Calculated properties

InSb2S4Cl (space group C2/m); r²SCANh; computed E_gap 2.3 eV [experimental value: band gap 1.8 eV (UV-vis diffuse reflectance)]
cesium copper iodide CsCu2I3 (space group #63), on the r2SCAN+rVV10 structure; an optimally tuned hybrid with spin-orbit coupling; computed E_gap 4.5 eV
strontium indium oxide SrIn2O4 (space group #62); r²SCAN0; computed E_gap 4.8 eV [experimental value: band gap 3.8 eV (orthorhombic, powder, UV-vis diffuse reflectance)]
antifluorite Mg2Sn (space group #225); vdW-DF3-opt2; computed E_gap 0.0 eV [experimental value: band gap 0.21 eV (antifluorite, 298 K)]
mullite-type Bi2Fe4O9; r²SCAN+D3 (remark: D3 may have made this false); computed E_gap 1.6 eV [experimental value: optical gap 2.13 eV (mullite-type, powder, direct transition, calcined above 873 K, diffuse reflectance)]
scheelite-type LiLuF4; vdW-DF-cx; computed E_gap 7.4 eV [experimental value: band gap 11.0 eV (scheelite)]
potassium telluride K2Te (space group #225), on the r2SCAN+rVV10 structure; evGW0; computed E_gap 4.3 eV
matlockite-type BiOI; HSE06+D3; computed E_gap 2.4 eV [experimental value: band gap 1.9 eV (tetragonal, powder, UV-vis diffuse reflectance)]